DFT results

Task: estimate the MACE-MPA-0+D3(BJ) (machine-learned potential) result for AlGaSe3 [C2/m, no. 12].
Answer: formation energy -0.68 eV per atom

Task: estimate the SevenNet-0 (machine-learned potential) result for rock-salt KCl [Fm-3m].
Answer: formation energy -2.04 eV per atom
Experiment gives it a formation enthalpy of -104.4 kcal/mol (from solid metal and gaseous halogen).

Q: What does PBEsol give for Ni2WTi [P4/mmm, no. 123]?
A: The formation energy is -0.16 eV per atom.

Task: estimate the PBE+D3 result for CsCl-type HgLa [Pm-3m, no. 221].
Answer: formation energy -0.49 eV per atom

Task: estimate the SCAN result for Ga3PAs2 [I-4m2] (remark: doubtful: it includes the strain energy of another functional's geometry).
Answer: formation energy -0.39 eV per atom

Q: What does PBE give for ZnGeAs2 [R3m, no. 160]?
A: The formation energy is -0.11 eV per atom.
Experiment gives ZnGeAs2 (I-42d) a formation enthalpy of -73.2 kJ/mol.

Q: What does r²SCAN give for PtP2 [C2/c, no. 15]?
A: The formation energy is -0.68 eV per atom.

Q: What does SevenNet-0 (machine-learned potential) give for RbAg2I3 [Cmcm]?
A: The formation energy is -0.80 eV per atom.

Task: estimate the PBE result for T′-phase CuNd2O4.
Answer: formation energy -2.57 eV per atom

Task: estimate the PBE result for VO2 [I4/m, no. 87].
Answer: formation energy -2.47 eV per atom
Experimentally, VO2 (P21/c) has a formation enthalpy of -2.46 eV/atom (298 K).

Q: What does rev-vdW-DF2 give for WAsBr [P-6m2, no. 187]?
A: The formation energy is 0.15 eV per atom.

Q: What does MACE-MPA-0 (machine-learned potential) give for Ba2CuO2Br [R-3m]?
A: The formation energy is -2.17 eV per atom.

Q: What does PBEsol give for TiHfC2 [P4/mmm, no. 123]?
A: The formation energy is -0.91 eV per atom.

Task: estimate the PBEsol result for SnZnPSb [I212121, no. 24].
Answer: formation energy -0.05 eV per atom

Q: What does SevenNet-0+D3(BJ) (machine-learned potential) give for AlGaO3 [Cm, no. 8]?
A: The formation energy is -2.53 eV per atom.

Q: What does PBE give for SiO2 [P6222, no. 180]?
A: The formation energy is -2.70 eV per atom.
When SiO2 (phase not stated) is measured, the formation enthalpy is -910.9 kJ/mol (298.15 K, solid).

Q: What does MACE-MPA-0 (machine-learned potential) give for PtCu2 [P-3m1]?
A: The formation energy is -0.10 eV per atom.

Q: What does PET-OMAD-S+D3(BJ) (machine-learned potential) give for gamma-GaSe [R3m]?
A: The formation energy is -0.52 eV per atom.
In experiments on GaSe (phase not stated), the formation enthalpy is -145 kJ/mol (single crystal, 298.15 K, combustion and synthesis calorimetry).

Q: What does MACE-MPA-0 (machine-learned potential) give for InNi2Mn [Fm-3m, no. 225]?
A: The formation energy is -0.11 eV per atom.
Experiment gives it a formation enthalpy of -98 kJ/mol (give or take 0.021, by direct reaction calorimetry).

Task: estimate the LDA result for NbLaSr2O6 [Amm2, no. 38].
Answer: formation energy -3.21 eV per atom

Task: estimate the revPBE result for InBSb2 [R3m, no. 160] (remark: doubtful: it includes the strain energy of another functional's geometry).
Answer: formation energy 0.40 eV per atom

Task: estimate the PBEsol result for InSbNAs [R3m, no. 160].
Answer: formation energy 0.32 eV per atom

Task: estimate the optB88-vdW result for ScInAsCl [R3m, no. 160].
Answer: formation energy -1.04 eV per atom

Q: What does PBEsol give for Ni2Ge [P63/mmc]?
A: The formation energy is -0.34 eV per atom.
When Ni2Ge (Pnma) is measured, the formation enthalpy is -110.1 kJ/mol.

Task: estimate the AM05 result for Ni2CoSi [Fm-3m, no. 225] (remark: doubtful: it includes the strain energy of another functional's geometry).
Answer: formation energy -0.34 eV per atom

Task: estimate the MACE-MPA-0 (machine-learned potential) result for Ir3PtGeSi3 [Pm, no. 6].
Answer: formation energy -0.63 eV per atom

Q: What does SCAN give for Ni6Al2BiSb [Pmm2] (remark: doubtful: it includes the strain energy of another functional's geometry)?
A: The formation energy is -0.11 eV per atom.

Task: estimate the r2SCAN+rVV10 result for Cr2LiNaF8 [Immm, no. 71] (remark: doubtful: it includes the strain energy of another functional's geometry).
Answer: formation energy -3.11 eV per atom

Task: estimate the PBE result for Fe2Ru3Ge2Si [Pbam, no. 55].
Answer: formation energy -0.17 eV per atom